Calculations on wurtzite ZnO (P63mc) (+1% uniaxial strain along [1-100], other dimensions held) with DFT (PBEsol) yield a lowest Γ-point phonon frequency excluding acoustic modes (imaginary reported as negative) of 89.69 1/cm.
Calculations on Co2FeSi (Fm-3m) (-2.4% uniaxial strain along [001]) with DFT (PBEsol) yield a D(E) averaged from about 0.2 eV below to about 0.2 eV above EF of 1.172 states/eV per atom, a Fermi velocity averaged over the Fermi surface of 2.172 10⁵ m/s, a spin polarisation near the Fermi level of -67.90 %, a largest on-site spin moment of 2.701 μ_B, an E_strained − E_unstrained of 3.116 meV per atom and a uniaxial tensile stress (negative in compression) of -3.338 GPa. Measurements on unstrained Co2FeSi (L2_1 full Heusler, Fm-3m) find an ordered moment of 2.6 μB (for Fe, 300 K, XMCD at L2).
With DFT (PBEsol), we obtain for MgCdSeS (Pmm2) a computed lowest direct bandgap of 0.974 eV.
Calculations on Ag₂TiInO₄ (C2/m, no. 12) with PBEsol+DMFT (remark: not the ground state) yield a maximum PM-phase persistent d-shell moment of 0.804 μ_B, a largest instantaneous d-shell magnetic moment of 1.330 μ_B and a quasiparticle mass enhancement of 4.270.
With rev-vdW-DF2, we obtain for ordered Ba₀.₅Ca₀.₅AgSn (C2, no. 5) (remark: doubtful: it includes the strain energy of another functional's geometry) a mixing enthalpy with respect to Imm2 BaAgSn and Imm2 CaAgSn of 15.66 meV per atom.
With r²SCAN+rVV10, we obtain for TiVSeTe3 (P3m1) an average volume per atom of 25.6 Å3/atom.
With DFT (PBEsol), we obtain for Au₅InP (P4/mmm, no. 123) a K0 of 132 GPa.
Calculations on AgScGeS4 (I-4) (on the lattice of AgAlGeS4) with DFT-LDA yield a computed energy gap of 1.46 eV.
With PET-OMAD-S (machine-learned potential), we obtain for Pb4S2SeTe (Cm) (remark: without LO-TO splitting) a maximum zone-center phonon frequency (no LO-TO splitting) of 190 1/cm.
With HSE03, we obtain for Ni3Si (Pm-3m) (+2% uniaxial strain along [110]) a computed energy gap of 0.00 eV. Measurements on unstrained Ni3Si (Pm-3m) find a band gap of 0 eV (metallic, no gap).
With PET-MAD-S 1.6 (machine-learned potential), we obtain for Sr₂CN₂F₂ (P3̄m1, no. 164) (remark: without LO-TO splitting) a maximum zone-center phonon frequency (no LO-TO splitting) of 2066 1/cm.
With mTASK, we obtain for InGaI6 (C2) an effective mass of electrons of 1.25 m_0.
Calculations on Ba₂LaTaO₆ (R3̄, no. 148) (+1.6% uniaxial strain along [1-100]) with r2SCAN meta-GGA yield an average volume per atom of 16.2 Å3/atom.
With AM05, we obtain for MnNi₅ (P2/m, no. 10) a D(E) averaged from about 0.4 eV below to about 0.4 eV above EF of 1.389 states/eV per atom, a spin polarisation near the Fermi level of -17.66 % and a largest on-site spin moment of 3.017 μ_B.
Calculations on Ti₂AlSiGe (Imm2, no. 44) with optPBE-vdW yield a D(E) averaged from about 0.2 eV below to about 0.2 eV above EF of 0.577 states/eV per atom.
With r2SCAN meta-GGA, we obtain for ordered GeS₀.₂Se₀.₆Te₀.₂ (R3m, no. 160) (-1% biaxial strain in the (0001) plane) an average volume per atom of 24.0 Å3/atom.
With MACE-MPA-0 (machine-learned potential), we obtain for Nb₂CuSi₂ (Immm, no. 71) (remark: without LO-TO splitting) a maximum zone-center phonon frequency (no LO-TO splitting) of 404 1/cm.
Calculations on CsNbCl6 (R-3) (at 4 GPa) with DD-PBE0+SOC yield a computed lowest direct bandgap of 4.157 eV.
Calculations on YC₂ (P6/mmm, no. 191) with DFT (PBEsol) yield a formation energy of 0.59 eV atom⁻¹. As measured, YC2 (I4/mmm) has a formation enthalpy of -90.9 kJ/mol, or -0.314 eV per atom (give or take 0.059, at 298 K, by Knudsen effusion mass spectrometry).
Calculations on Si3GeC4 (P-43m) with GFN1-xTB (tight binding) yield an average volume per atom of 11.5 Å3/atom.
With DFT (PBEsol), we obtain for VRu₂Zn (P4/mmm, no. 123) (at 16 GPa) a lowest Γ-point phonon frequency excluding acoustic modes (imaginary reported as negative) of 98.65 1/cm.
Calculations on Ir₂Si (P6̄2m, no. 189) with RPA@r²SCAN yield a formation energy of -0.29 eV atom⁻¹.
Calculations on NaBiSTe (R3m, no. 160) with DFT-LDA yield an average volume per atom of 26.8 Å3/atom.
With AM05, we obtain for ordered Hf₀.₅Ti₀.₅Ge₂ (Amm2, no. 38) a D(E) averaged from about 0.2 eV below to about 0.2 eV above EF of 0.320 states/eV per atom.